First-principles data

## Cu6ZnGa [No. 187]
PET-OMAD-S (machine-learned potential) results
C44: 43.57 GPa
Poisson's ratio (Hill): 0.338
vL (polycrystal): 4.750 km s⁻¹
transverse wave speed cT in a polycrystalline solid: 2.348 km s⁻¹
Debye characteristic temperature from elastic data: 343.8 K

## Zr2OsCo [R-3m], -3% biaxial strain in the (110) plane
GGA-PBEsol results
remark: not the ground state
c lattice constant: 11.22 Å
theoretical density: 11.20 g cm⁻³
mean distance to the closest neighbouring atom: 2.692 Å
shortest bond length from Os to its first coordination sphere: 2.700 Å
longest Os bond length in the first coordination shell: 2.803 Å
out-of-plane strain normal to (110): 3.146 %

## Nb3TiSi2Sn2 [No. 156]
GGA-PBEsol results
remark: without LO-TO splitting
maximum zone-center phonon frequency (no LO-TO splitting): 427 1/cm

## AgNbN2 [R-3m]
HSE06 hybrid DFT results
remark: doubtful
ΔEf: -0.37 eV atom⁻¹

## antimonselite (Sb2Se3)
r2SCAN+rVV10 results
unit cell dimension a: 12.04 Å
b: 3.994 Å
c lattice constant: 11.56 Å
theoretical density: 5.742 g cm⁻³
mean distance to the closest neighbouring atom: 2.651 Å
experiment: a = 11.775, b = 3.975, c = 11.626 Å (orthorhombic, 300 K, Pnma setting, powder XRD, on the paper's own axes), density = 5.81 g/cm³ (orthorhombic, 298 K)

## SiCl4 [No. 217]
HSE06+D3 results
calculated bandgap energy: 7.23 eV

## CsZnAs3O6 [No. 146]
HSE06@PBE results
calculated bandgap energy: 4.22 eV

## ordered Sn0.45Ge0.15Si0.4 [No. 5], [001] axis strained uniaxially by -1%
GGA-PBEsol results
strain energy per atom: 0.595 meV/atom
stress along the uniaxial loading direction (positive for tension): -0.668 GPa

## Sr2RhAl [No. 160]
DFT-LDA results
lowest ω_opt(Γ) (< 0 if imaginary): 76.01 1/cm

## PdS2F6 [No. 2]
rev-vdW-DF2 results
ΔEf: -1.34 eV atom⁻¹

## Sn2SSe3 [Cm], Cm order with 46% unlike pairs
r2SCAN+D3(BJ)-ATM results
calculated bandgap energy: 1.83 eV

## V2Co3Pt [C2]
GGA-PBEsol results
net magnetic moment μ: 0.28 μ_B/atom